DFT-PBE gives GaAlSb2 in R3m a mean atomic volume of 30.2 Å³/atom.

DFT-PBEsol gives SnGe2Te3 in P3m1, #156 a mean atomic volume of 27.7 Å³/atom.

When unstrained Ga4GeO8 (C2/m) is measured, the volume is 10.84 Å³/atom (diffraction). MACE-MPA-0 (machine-learned potential) predicts that alpha-Ga4GeO8 in C2/m (-2% biaxial strain in the (010) plane) has a mean atomic volume of 11.0 Å³/atom.

DFT-PBEsol predicts that In7AlAs3Sb5 in P3m1, #156 has a ΔHf of -0.09 eV atom⁻¹.

DFT-PBE predicts that KNa2SbI6 in P4/m, #83 has a mean atomic volume of 47.4 Å³/atom.

PET-OMat-S (machine-learned potential) gives MnNiP2 in P-3m1 a lowest Γ-point phonon frequency excluding acoustic modes (imaginary reported as negative) of 154.6 cm⁻¹.

DFT-PBEsol gives Li8WO6 in R-3, #148 (-1.5% biaxial strain in the (0001) plane) an energy relative to the unstrained structure of 2.954 meV/atom and an average in-plane stress (tensile positive) of -3.466 GPa.

AM05 gives AgAu3O2 in R-3m a Debye temperature ΘD from the average sound velocity of 120.2 K.